We ran PBEsol on wurtzite GaP (P6_3mc) (+2.4% uniaxial deformation along [11-20]) and found that its mean transverse strain is -0.528 %. When Cd2Ag3In3 (P-6m2) is calculated with PBE, the calculated band gap is 0.00 eV. We ran PBEsol on WMo2 (P-3m1) (under uniaxial strain of +3% in the [0001] direction, other dimensions fixed) and found that its mean distance to the nearest neighbour is 2.727 Å, its shortest distance from W to its first shell of neighbours is 2.729 Å and its longest distance from W to its first shell of neighbours is 2.800 Å. When TiV2NbO8 (Cmmm) (-1.5% uniaxial deformation along [100]) is calculated with PBE, the density of states within about 0.4 eV of the Fermi level is 0.454 states/eV per atom, the spin polarisation near the Fermi level is 92.76 %, the largest spin moment on one atom is 1.354 μB, the energy relative to the unstrained cell is 3.428 meV/atom and the uniaxial stress, positive in tension is -6.579 GPa. When hcp Ru (under biaxial strain of +1% in the (0001) plane, other dimensions fixed) is calculated with PBEsol, the mean distance to the nearest neighbour is 2.640 Å, the shortest distance from Ru to its first shell of neighbours is 2.640 Å and the longest distance from Ru to its first shell of neighbours is 2.715 Å. We ran PBEsol on In2Ga5As2Sb5 (Cm) and found that its formation energy is -0.12 eV/atom. We ran GW (G0W0 from PBE) on BNbO4 (Cmmm) and found that its calculated band gap is 1.58 eV. When SiGe3O8 (Immm) is calculated with PBEsol+D3, the volume is 9.1 Å³/atom. We ran PBE on ZrTiSi4 (F222) (external pressure of 2.5 GPa) and found that its lattice constant a is 4.936 Å, its lattice constant b is 8.431 Å, its lattice constant c is 8.768 Å, its density is 4.578 g/cm³, its mean distance to the nearest neighbour is 2.595 Å and its mean distance from the Zr site to its 10 nearest neighbours is 2.753 Å. We ran PBEsol on FeO (Fm-3m) and found that its volume is 9.7 Å³/atom. As measured, it has a volume of 10.12 Å³/atom (298 K, diffraction). We ran r2SCAN on GaAlAs2 (Pmc21) and found that its hole mass (harmonic mean over directions) is 0.236 m_e. We ran r2SCAN on CrMoN2 (Pmm2) (ε_biax = -1% in the (001) plane) and found that its calculated band gap is 0.00 eV. When InP (P4/nmm) is calculated with PBE+D3(BJ), the volume is 21.3 Å³/atom. As measured, InP (F-43m) has a volume of 25.03 Å³/atom (diffraction). When Na2TaNbO6 (P4/mmm) (ε_biax = -1.5% in the (001) plane) is calculated with PBE0@PBE, the calculated smallest direct gap is 4.653 eV. We ran PET-OMat-S (machine-learned potential) on WMo (Cmmm) (ε_biax = +1% in the (010) plane) and found that its volume is 16.2 Å³/atom. When InAuSb2 (P3m1) is calculated with r²SCAN+D3(BJ), the density of states within about 0.2 eV of the Fermi level is 0.519 states/eV per atom and the mean Fermi velocity is 6.627 10⁵ m/s. When Ti2Ni2AlSb (R3m) (+1.6% biaxial strain in the (0001) plane) is calculated with PBEsol (remark: doubtful), the hole mass (harmonic mean over directions) is 1.035 m_e. We ran PBE on MoAl5 (P6322) and found that its bulk modulus is 120 GPa. When Lu9V10Ge10 (Immm) is calculated with PBE, the net magnetic moment is 0.00 μB/atom. When HfVN2 (Pmmn) is calculated with MACE-MPA-0 (machine-learned potential), the shear modulus (Hill average) is 114.4 GPa, the Young's modulus (Hill average) is 294.7 GPa, the Poisson's ratio (Hill average) is 0.288, the longitudinal speed of sound in a polycrystal is 6.072 km/s, the transverse speed of sound in a polycrystal is 3.312 km/s and the elastic Debye temperature is 506.3 K. When BSb (F-43m) is calculated with WC, the hole mass (harmonic mean over directions) is 0.203 m_e. When W3MoS2Se6 (P3m1) is calculated with LDA, the calculated band gap is 0.57 eV. We ran MACE-MPA-0 (machine-learned potential) on LuBiAl2O6 (P4/mmm) and found that its shear modulus (Hill average) is 116.0 GPa, its Young's modulus (Hill average) is 289.0 GPa, its elastic constant C11 is 312.3 GPa, its elastic constant C12 is 127.7 GPa, its elastic constant C13 is 123.8 GPa and its elastic constant C33 is 330.9 GPa. When SnSi7C8 (Cm) (ε_biax = +1% in the (001) plane) is calculated with PBEsol, the longest distance from Sn to its first shell of neighbours is 2.140 Å and the strain normal to the (001) plane is -0.310 %. When Mo2GeSi3 (Amm2) (+0.8% uniaxial deformation along [100]) is calculated with r2SCAN, the density of states within about 0.2 eV of the Fermi level is 0.072 states/eV per atom, the energy relative to the unstrained cell is 1.127 meV/atom and the uniaxial stress, positive in tension is 3.328 GPa. When InGa4P5 (R3m) is calculated with PBEsol, the formation energy is -0.35 eV/atom. We ran PET-OMat-S (machine-learned potential) on Al3P2As (P3m1) and found that its shear modulus (Hill average) is 44.36 GPa, its Young's modulus (Hill average) is 111.6 GPa, its elastic constant C11 is 144.2 GPa, its elastic constant C12 is 47.47 GPa, its elastic constant C13 is 38.39 GPa and its elastic constant C33 is 153.5 GPa. We ran PET-OMat-S (machine-learned potential) on V6PtSi (Pm-3) (ε_biax = -2.25% in the (001) plane) (remark: without LO-TO splitting) and found that its highest zone-center phonon frequency is 356 cm-1. When cubic K3Bi is calculated with GW (G0W0 from PBE), the calculated smallest direct gap is 0.675 eV. We ran PET-MAD-S 1.6 (machine-learned potential) on InGaAsSb (Pmm2) (ε_biax = +2.4% in the (100) plane) and found that its volume is 29.5 Å³/atom. When cubic double perovskite Ba2BiTaO6 (-0.75% uniaxial deformation along [001]) is calculated with HSE06@PBE, the calculated band gap is 3.83 eV. As measured, Ba2BiTaO6 (R-3) has a band gap of 3.2 eV (film, 40 nm, optical absorption). We ran HSE06 on WMoSe2Te2 (P3m1) (at 1.5 GPa) and found that its calculated smallest direct gap is 1.697 eV.